Computed values

Crystal  Space group  System  Theory  Remark  Result  experiment
InGaTe  P3m1, No. 156  [0001] axis strained uniaxially by -2%  DFT (r2SCAN)  -  mean transverse normal strain 1.081 %  -
BaBi2O4  R-3m, No. 166  -  rVV10  -  average electron effective mass 2.98 m₀  -
Li2TlAsI6  R-3, No. 148  [0001] axis strained uniaxially by -1%  hybrid DFT (HSE06)  -  calculated band gap 2.60 eV  -
PdS  P4_2/mmc, No. 131  -  DFT (r2SCAN)  -  volume 18.8 Å³/atom  PdS (P42/m): volume = 17.07 Å³/atom (diffraction)
GeBi2S4  R-3m, No. 166  -  r²SCAN+rVV10  -  formation enthalpy -0.41 eV/atom  -
SrOsRuO6  P312, No. 149  -  DFT (r2SCAN)  -  highest Gamma-point phonon wavenumber of the calculated cell 693.6 cm-1  -
CaAg4P2  Cmmm, No. 65  -  vdW-DF-C09  without LO-TO splitting  ω_max(Γ) 405 cm-1  -
ZrSn2S3Se3  P3m1  -  PET-OMat-S+D3(BJ) (machine-learned potential)  -  VRH shear modulus G 20.04 GPa; Hill-averaged Young's modulus 50.21 GPa; elastic constant C11 113.1 GPa; elastic constant C12 31.21 GPa; elastic constant C13 11.09 GPa; elastic constant C33 32.78 GPa  -
Nb6CN5  Amm2  -  DFT-PBEsol  without LO-TO splitting  ω_max(Γ) 738 cm-1  -
RuNiCuAl3  Amm2  -  hybrid DFT (HSE06)  -  calculated band gap 0.00 eV  -
B4P2AsSb  Amm2, No. 38  -  DFT (LDA)  -  average electron effective mass 0.32 m₀  -
RuCuTi2  Fm-3m, No. 225  -  DFT (LDA)  -  K0 201 GPa  -
Rb3WO3F3  R3, No. 146  -  DFT-PBEsol  -  low-frequency dielectric constant 7.7  -
stannite Cu2ZnSiTe4  I-42m, No. 121  [110] axis strained uniaxially by -0.75%  PET-OMAD-S (machine-learned potential)  -  elastic strain energy 0.299 meV per atom; uniaxial stress σ (positive in tension) -0.479 GPa  -
HfWTi2Si4  Pmm2, No. 25  -  HISS  -  N(E) within ~0.2 eV of EF 0.348 states/eV per atom  -
ordered Zr0.5Ti0.25Hf0.25O2  Imm2, No. 44  -  MACE-MPA-0 (machine-learned potential)  -  formation enthalpy -3.44 eV/atom  -
ordered Mg0.25Zn0.75Se  Amm2, No. 38  -  DFT-PBEsol  -  hole effective mass (harmonic mean over directions) 0.450 m₀; VRH shear modulus G 9.47 GPa; Hill-averaged Young's modulus 26.84 GPa; highest Gamma-point phonon wavenumber of the calculated cell 312.3 cm-1; formation energy referenced to the P42/mnm phases of MgSe and ZnSe 12.13 meV per atom; Poisson's ratio (Voigt–Reuss–Hill average) 0.418  -
BaAlCuAs2  I-4m2, No. 119  -  r²SCAN+SOC  -  volume 22.1 Å³/atom  -
CaAgIn2  Cmcm  -  DFT-PBEsol  -  volume 23.4 Å³/atom  -
Mg2Cd3Te5  R3m  -  hybrid DFT (HSE06)  -  calculated minimum direct energy gap 2.012 eV  Cd0.6Mg0.4Te (alloy, F-43m): band gap = 2.35 eV (film, 5 K)
CaLa2Mg  P4/mmm, No. 123  using the CaLa2Zn cell parameters  DFT (LDA)  -  N(E) within ~0.2 eV of EF 0.937 states/eV per atom; average vF 2.872 10⁵ m/s  -
ZnIn2GeN4  I-42m, No. 121  -  SOGGA  -  calculated minimum direct energy gap 0.414 eV  -
TiVW2  P4/mmm, No. 123  -  HSE12  without LO-TO splitting  ω_max(Γ) 298 cm-1  -
ordered AuInTe0.5Se1.5  P1, No. 1  -  DFT-PBEsol  -  speed of sound (longitudinal, polycrystalline) 2.199 km/s; polycrystalline shear wave velocity 1.160 km/s; θD from elastic constants 128.8 K  -
IrRhZnGa  F-43m, No. 216  +3% isotropic strain within the (110) plane  MACE-MPA-0 (machine-learned potential)  without LO-TO splitting  ω_max(Γ) 195 cm-1  -
Cs2AuBr  Fm-3m, No. 225  -  vdW-DF3-opt2  -  calculated minimum direct energy gap 3.153 eV  -
SbF3  Ama2, No. 40  at a pressure of 1 GPa  DD-RSH-CAM  doubtful: the step to a band edge, which was taken from another method's bands, may not hold here  calculated band gap 7.42 eV  SbF3 (Ama2) at ambient pressure: optical gap = 4.3 eV (UV-vis-NIR absorption edge)
InSbTe4  C2/m, No. 12  -  optB88-vdW  -  N(E) within ~0.2 eV of EF 0.644 states/eV per atom  -
ZrV5C6  P4/mmm, No. 123  using the ZrTi5C6 cell parameters  hybrid DFT (HSE06)  -  calculated band gap 0.00 eV  -
Ba2SeTe  R3m  -  PET-OMat-S (machine-learned potential)  -  energy difference ΔE with respect to the R-3m phase 79.92 meV per atom  -
HfSn2S5Se  P3m1, No. 156  -  r²SCAN+D3(BJ)  -  lowest q = 0 optical phonon frequency ν_opt (minus sign if imaginary) 18.71 cm-1  -
TiPtS2Se2  P3m1, No. 156  [1-100] axis strained uniaxially by -3%  rVV10  -  N(E) within ~0.2 eV of EF 0.203 states/eV per atom; elastic strain energy 6.411 meV per atom; uniaxial stress σ (positive in tension) -3.186 GPa  -